At the AM05 level, HgTe (F-43m) shows an isotropic shear modulus of 15.0 GPa, an isotropic Young's modulus of 39.8 GPa, an isotropic Poisson's ratio of 0.330, an elastic constant C11 of 50.3 GPa, an elastic constant C12 of 33.3 GPa and an elastic constant C13 of 33.3 GPa. As measured, it has a shear modulus of 14.7 GPa, a Young's modulus of 39.4 GPa (290 K, Hill average from single-crystal stiffnesses), a Poisson's ratio of 0.344 (isotropic average of measured elastic constants), a C11 of 54.8 GPa (zincblende, 290 K) and a C12 of 36.76 GPa (single crystal, 290 K, ultrasonic).

According to SCAN, B2 YMg (Pm-3m) has an isotropic shear modulus of 25.6 GPa, an isotropic Young's modulus of 64.4 GPa, an isotropic Poisson's ratio of 0.261, an elastic constant C11 of 59.8 GPa, an elastic constant C12 of 37.6 GPa and an elastic constant C13 of 37.6 GPa. Experimentally, it has a shear modulus of 26.8 GPa (Voigt average from measured stiffnesses), a C11 of 53.3 GPa and a C12 of 36.4 GPa.

According to revPBE, α-B6O has an isotropic shear modulus of 204 GPa, an isotropic Young's modulus of 468 GPa, an isotropic Poisson's ratio of 0.146, an elastic constant C11 of 570 GPa, an elastic constant C12 of 118 GPa and an elastic constant C13 of 46.6 GPa. As measured, B6O (R-3m) has a shear modulus of 207 GPa (polycrystal, 99% dense, pulse-echo ultrasound) and a Young's modulus of 470 GPa (ceramic, 298 K, with <1% boron, extrapolated to zero porosity).

At the vdW-DF3-opt2 level, kagome CsTi3Bi5 shows an isotropic shear modulus of 17.2 GPa, an isotropic Young's modulus of 43.3 GPa, an isotropic Poisson's ratio of 0.260, an elastic constant C11 of 87.5 GPa, an elastic constant C12 of 37.3 GPa and an elastic constant C13 of 14.8 GPa.

According to BEEF-vdW, jacobsite (MnFe2O4) has an isotropic shear modulus of 53.0 GPa, an isotropic Young's modulus of 142 GPa, an isotropic Poisson's ratio of 0.335, an elastic constant C11 of 190 GPa, an elastic constant C12 of 119 GPa and an elastic constant C13 of 119 GPa.

According to revPBE+D3, B2 C1 Ni2 Y1 (No. 139) has an isotropic shear modulus of 80.0 GPa, an isotropic Young's modulus of 211 GPa, an isotropic Poisson's ratio of 0.320, an elastic constant C11 of 296 GPa, an elastic constant C12 of 151 GPa and an elastic constant C13 of 146 GPa. Measurements on it find a C11 of 294 GPa (single crystal, 300 K, resonant ultrasound spectroscopy), a C12 of 145 GPa (single crystal, 300 K, ultrasonic time of flight) and a C13 of 125 GPa (300 K, ultrasound).

At the optB86b-vdW level, Si3 Ti5 (No. 193) shows an isotropic shear modulus of 94.8 GPa, an isotropic Young's modulus of 233 GPa, an isotropic Poisson's ratio of 0.230, an elastic constant C11 of 286 GPa, an elastic constant C12 of 116 GPa and an elastic constant C13 of 56.4 GPa. Experiment gives Si3 Ti5 (P63/mcm) a shear modulus of 96 GPa (single crystal, Hill average of elastic constants measured by resonance), a Young's modulus of 234 GPa (single crystal, Hill average of elastic constants measured by resonance), a Poisson's ratio of 0.22 (hexagonal D88 (Mn5Si3 type), single crystal, derived from measured single-crystal elastic constants), a C11 of 285 GPa (hexagonal Si3 Ti5, 298 K), a C12 of 106 GPa (single crystal, rectangular parallelepiped resonance) and a C13 of 53.4 GPa (single crystal, rectangular parallelepiped resonance).

According to rev-vdW-DF2, rhombohedral B4C has an isotropic shear modulus of 175 GPa, an isotropic Young's modulus of 418 GPa, an isotropic Poisson's ratio of 0.195, an elastic constant C11 of 499 GPa, an elastic constant C12 of 117 GPa and an elastic constant C13 of 75.8 GPa. In experiments on B4C (R-3m), the shear modulus is 186.5 GPa (298 K, average of two sources), the Young's modulus is 450 GPa and the Poisson's ratio is 0.18 (typical polycrystalline ceramic, density 2.52 g/cm3).